DFT results

Calculations on NaTaO$_{3}$ (sodium tantalate) in #63 with DFT (r2SCAN) yield a density of 7.11 g/cm³, an energy above competing phases of -55 meV/atom and a cohesive energy of 6.41 eV/atom. In experiments on NaTaO3 (Pnma), the density is 7.127 g/cm³ (single crystal).

Calculations on Cs$_{3}$AsF$_{6}$ in #12 with hybrid DFT (HSE06) yield a calculated band gap of 5.87 eV.

Calculations on Tl2PdPtF6 in Fm-3m with DFT-PBE yield a density of 8.04 g/cm³, an energy above competing phases of 110 meV/atom, a cohesive energy of 3.34 eV/atom and a states at Fermi level of 0.19 per eV per atom.

Calculations on AlZn$_{2}$NaS$_{4}$ in #82 with DFT (r2SCAN) yield a density of 3.04 g/cm³, an energy above competing phases of 72 meV/atom and a cohesive energy of 3.56 eV/atom.

With DFT (r2SCAN), we obtain for CdTlICl$_{2}$ in #62 a magnetic moment of 0.00 μB per atom.

With DFT (r2SCAN), we obtain for MgSr$_{2}$Ge$_{2}$ in #127 (no spin) a formation energy of -0.53 eV per atom.

With r2SCANh, we obtain for HgSO$_{4}$ (mercuric sulfate) in #82 a volume of 14.6 Å³ per atom. In the lab, HgSO4 (Pmn21) shows a volume of 12.59 Å³/atom (diffraction).

With DFT (r2SCAN), we obtain for VCaLiO$_{4}$ in #46 a formation energy of -2.85 eV per atom.